Computed values

We ran r2SCAN+rVV10 on Be$_2$CN$_3$Rb (C2) and found that its shear modulus is 40 GPa and its Young's modulus is 103 GPa.
We ran r2SCAN on cesium cadmium triiodide (Pm$\bar{3}$m) and found that its volume is 42.8 Å³/atom.
In experiments on CaTiF6 (R-3m), the volume is 16.99 Å³/atom (diffraction). When calcium hexafluorotitanate (Fm$\bar{3}$m) is calculated with r2SCAN0, the volume is 17.2 Å³/atom.
We ran r2SCAN on B$_4$Li$_3$Rh$_4$ (P$\bar{1}$) and found that its density is 5.62 g/cm³, its energy above competing phases is 65 meV/atom, its cohesive energy is 5.09 eV/atom and its states at Fermi level is 0.15 per eV per atom.